DFT results

Task: estimate the PBE0 result for Ho-211 (BaHo2CuO5).
Answer: length of lattice vector a 12.095 Å, b-axis lattice constant 5.628 Å and cell length c 7.118 Å
Experiment gives BaHo2CuO5 (Pnma) a = 12.182, b = 5.663, c = 7.134 Å (diffraction, on the paper's own axes).

Task: estimate the hybrid DFT (HSE06) result for rhombohedral boron subphosphide (R$\bar{3}$m, rhombohedral).
Answer: length of lattice vector a 5.964 Å and cell length c 11.780 Å
In the lab, B6P (R-3m) shows a = 5.992, c = 11.861 Å (rhombohedral, ceramic, hexagonal setting, powder X-ray diffraction).

Q: What does r²SCANh give for D023 HfAl3 (I4/mmm)?
A: The length of lattice vector a is 3.972 Å and the cell length c is 17.059 Å.
Experimentally, it has a = 3.99, c = 17.15 Å (X-ray diffraction).

Task: estimate the HSEsol result for rhombohedral indium(II) selenide.
Answer: length of lattice vector a 3.995 Å and cell length c 25.500 Å
In experiments on InSe (R3m), a = 4.001 Å (γ, single crystal).